Simulation summary

[PBEsol] ordered AlP0.25As0.75 in Pmm2, No. 25, under uniaxial strain of -3% in the [001] direction: computed Eg = 1.07 eV
[LDA] MoAs in P-6m2, No. 187: computed Eg = 0.00 eV
[vdW-DF2] ScIr2In in P4/mmm: computed Eg = 0.00 eV
[HISS+SOC] Na2HfTeO6 in R-3, No. 148: computed Eg = 6.25 eV
[MS-B86bl] HfPt2 in I4/mmm, No. 139: computed Eg = 0.00 eV
[LDA (VWN)] cubic perovskite BaMoO3 in Pm-3m, No. 221, (001) in-plane biaxial strain of +3.6%, no out-of-plane cell relaxation: computed Eg = 0.00 eV
[revTPSS] YTi2N3 in I4/mmm, No. 139, P = 1.5 GPa: computed Eg = 0.00 eV
[SCAN+rVV10] Mg7Se2Te5 in R3m, No. 160, applied [11-20]–[0001] shear of +1.8%: computed Eg = 2.36 eV
[PBEsol] Lu2N in I41/amd, No. 141: computed Eg = 0.00 eV
[DD-PBE0] Al3As2Sb in I-4m2, No. 119: computed Eg = 1.66 eV
[HSE06] TiNbSi4C6 in Pmm2, No. 25: computed Eg = 0.00 eV
[GW (G₀W₀@r²SCAN)] MgHg2BeZn2S6 in Cm: computed Eg = 2.40 eV
[LDA] GaAl3As2BiSb in Cm, No. 8: computed Eg = 0.00 eV
[DD-r²SCANH] CuAgWS4 in I222, No. 23: computed Eg = 2.55 eV
[PBEsol+D3(BJ)] stannite Cu2CdSnS4 in I-42m, No. 121 (remark: doubtful: the gap is so narrow that the bands may be crossed or inverted): computed Eg = 0.10 eV [measured: band gap = 1.29 eV (stannite, direct)]
[r²SCAN] MoPtAl2 in P4/mmm, No. 123, -3% (001) biaxial strain: computed Eg = 0.00 eV
[PBE0] HgIn4Sb4S in R3m, No. 160: computed Eg = 0.74 eV
[LAK] TiTaV2Ge2 in P4mm: computed Eg = 0.00 eV
[revM06] LiGaC in F-43m, on the lattice of LiAlC: computed Eg = 3.06 eV
[HSE06] ordered Hg0.5Cd0.5Se0.75Te0.25 in Pm, No. 6, +1.5% (100) biaxial strain: computed Eg = 0.30 eV
[HSE06] PdAs2 in C2/c, No. 15: computed Eg = 0.79 eV
[PBEsol] SnO2 in C2/m: computed Eg = 1.06 eV [measured: SnO2 (P42/mnm): band gap = 3.6 eV (300 K, optical)]
[HSE06] MgZnHgO3 in P2/m, No. 10, under uniaxial strain of -1% in the [001] direction: computed Eg = 2.10 eV
[GW (G₀W₀@r²SCAN)] MgAl2O4 in Cmcm: computed Eg = 8.31 eV